Experimentally, TiO2 (I41/amd) has a smallest direct gap of 3.5 eV (anatase). With DFT (PBE), we obtain for anatase titanium(IV) oxide in I41/amd, no. 141 a computed minimum direct band gap of 2.395 eV.
Calculations on CuAsCl4 in C2/m, no. 12 with PBE+D3(BJ) yield an effective mass of electrons of 0.70 m0.
Calculations on HAsSe3 in R-3, no. 148 with PBE+D3 yield a DOS near E_F (about ±0.2 eV) of 0.503 states/eV per atom.
Calculations on titanium orthosilicate (TiSiO4) in Cmmm, no. 65 with HSE03 yield a computed minimum direct band gap of 2.404 eV.
With DFT (r2SCAN), we obtain for Mg3HgO4 in P2/m, no. 10 a compression modulus of 152 GPa.
With PW91, we obtain for W7Nb in P-4m2, no. 115 (remark: doubtful) a DOS near E_F (about ±0.2 eV) of 0.449 states/eV per atom.
With DFT (r2SCAN), we obtain for BiP6 in C2/m, no. 12 (+1.5% uniaxial strain along [001]) a computed E_g of 0.00 eV.
In experiments on CuAu3 (Pm-3m), the volume is 15.58 Å³/atom (diffraction). With MACE-MPA-0 (machine-learned potential), we obtain for L12-ordered CuAu3 an atomic volume of 16.7 Å³ per atom.